First-principles data

[r2SCAN] monoclinic Pd2Au3 in C2/m: shear modulus = 42 GPa, Young's modulus = 115 GPa
[r2SCAN] tetragonal BiAsO4 in I4_1/a, (112) face: surface energy = 0.71 J/m²
[HSE06] rhombohedral NaTa3Ir3CuSnGeSb2 in R3m, temperature: 300: lattice thermal conductivity in its best direction at 300 K by the Boltzmann equation in HSE06 = 10.26 W/(m K), mean lattice thermal conductivity with one isotope of each element at 300 K by the Boltzmann equation in HSE06 = 7.80 W/(m K), share of the heat-carrying phonons' scattering that is by four-phonon collisions at 300 K by the Boltzmann equation in HSE06 = 4.1 %, free path beyond which half of the heat is carried at 300 K by the Boltzmann equation in HSE06 = 36.0 nm, lattice thermal conductivity along a at 300 K by the Boltzmann equation in HSE06 = 10.26 W/(m K), lattice thermal conductivity along b at 300 K by the Boltzmann equation in HSE06 = 10.26 W/(m K)
[r2SCAN+rVV10] orthorhombic Tl2SnTeS2 in Cmcm: shear modulus = 12 GPa, Young's modulus = 31 GPa
[Meep, on r2SCAN with the gap of HSE06] monoclinic Ca2MgZn4ON4 in P2_1/m: wire-grid extinction ratio at 193 nm = 39.6 dB, wire-grid transmittance at 193 nm = 26 %
[r2SCAN+rVV10] tetragonal CdGa2SnAs4 in I-42m: density = 5.54 g/cm³, energy above competing phases = 24 meV/atom, cohesive energy = 3.17 eV/atom
[r2SCAN] Mn3Al4Ge2 in Immm: largest atomic moment = 2.96 μB, magnetisation = 0.00 T, size of the spin polarisation at Fermi level = 0.00 %, lead of parallel spins over the best other order = -138 meV per magnetic atom
[r2SCAN] hexagonal WSi2 in P6222: volume = 13.3 Å³ per atom; vs experimental value: WSi2 (I4/mmm): volume = 13.48 Å³/atom (diffraction)
[r2SCAN] tetragonal ScZrN2 in P4/mmm: root-mean-square Fermi velocity = 9.43 10⁵ m/s, plasma frequency along a = 6.55 eV, plasma frequency along b = 6.55 eV, plasma frequency along c = 6.50 eV
[r2SCAN+rVV10] rhombohedral Ag3Au3Nb2Te8 in R3m, (10-11) face (remark: may be polar): surface energy = 0.58 J/m²
[r2SCAN] tetragonal BeSi4S9 in P4_2/mnm: magnetic moment = 0.00 μB per atom
[r2SCANh] monoclinic Rb2BaSnTe4 in P2_1/c: theoretical band gap = 2.15 eV
[r2SCAN+U+rVV10 with independent particles and r2SCAN+U+rVV10's gap, at long wavelengths] CaCuO2 in Cmcm: long-wave birefringence by independent particles = 0.747, long-wave refractive index by independent particles = 2.31
[r2SCAN] monoclinic LuCuZnAs2 in P2/m: density = 8.02 g/cm³, energy above competing phases = 27 meV/atom, cohesive energy = 3.83 eV/atom
[r2SCAN] orthorhombic Bi2SnS4 in Pnma: shear modulus = 13 GPa, Young's modulus = 34 GPa
[r2SCAN] SnSe in P213: shear modulus = 8 GPa, Young's modulus = 18 GPa; vs experimental value: SnSe (α, Pnma): shear modulus = 16 GPa, Young's modulus = 39 GPa
[r2SCAN] monoclinic BaZr2Ti4O13 in C2/m, (201) face (remark: perhaps lowered by a distortion): surface energy = 0.43 J/m²
[r2SCAN+rVV10] monoclinic As2S3 in C2: density = 3.40 g/cm³, energy above competing phases = 9 meV/atom, cohesive energy = 3.23 eV/atom; vs experimental value: As2S3 (orpiment, P21/c): density = 3.4 g/cm³; As2S3 (phase not stated): cohesive energy = 3.32 eV per atom (heats of formation)
[r2SCAN+rVV10] BiGe2O6 in P-31m: volume = 11.3 Å³ per atom
[HSE06+D3] rhombohedral As2Te2S in R-3m (remark: without LO-TO splitting): highest zone-center phonon = 245 cm⁻¹
[r2SCAN] LBO (LiB3O5) in Pna2_1: density = 2.48 g/cm³, energy above competing phases = -2 meV/atom, cohesive energy = 6.40 eV/atom; vs experimental value: density = 2.47 g/cm³ (single crystal, X-ray density, X-ray diffraction)
[r2SCAN] orthorhombic YNiSi2 in Cmcm, (001) face, spin-unpolarized: work function = 4.12 eV
[r2SCAN] hexagonal Ce2Ta3Nb3S12 in P-62m: formation energy = -1.61 eV per atom
[phonons alone in r2SCAN, at 300 K] hexagonal RhSn in P-62m: mean free path of electrons at 300 K in r2SCAN = 26.0 nm